DFT results

InNiSn (space group F-43m) by OFR2 => mean density of states in a window of roughly ±0.2 eV centred on E_F 0.360 states/eV per atom, average electron speed at the Fermi level 9.487 10⁵ m/s
Er₂BiTe (space group R3̄m) by r2SCAN meta-GGA (remark: doubtful: the cell isn't fully relaxed) => computed energy band gap 0.00 eV
Hg₅Se₂Te₃ (space group R3m), -0.75% uniaxial deformation along [11̄00] by Stillinger-Weber (force field) (remark: without LO-TO splitting) => highest optical phonon frequency at Γ 207 1/cm
hexagonal gallium(III) sulfide (space group P6₁), ε_biax = -1% in the (112̄0) plane by r2SCAN meta-GGA (remark: without LO-TO splitting) => highest optical phonon frequency at Γ 408 1/cm; vs experiment: unstrained Ga2S3 (Cc): highest zone-centre phonon 411 cm⁻¹ (powder, infrared spectroscopy)
K₅H₄Cl (space group Immm) by HSE06 hybrid DFT (remark: without LO-TO splitting) => highest optical phonon frequency at Γ 728 1/cm
RbLi₂Sb (space group R3̄m) by DFT (PBEsol) => elastic tensor component C13 1.29 GPa, elastic tensor component C33 25.59 GPa, elastic tensor component C44 5.42 GPa, Poisson's ratio ν_H in the Hill approximation 0.201
fluorite calcium fluoride, -1.5% uniaxial deformation along [111] by evGW0@r2SCAN => computed E_g (direct) 11.60 eV; vs experiment: unstrained CaF2 (Fm-3m): smallest direct gap 12.1 eV (far-UV reflectance)
Y₂GaC (space group R3̄m) by DFT (PBEsol) => bulk modulus K 70 GPa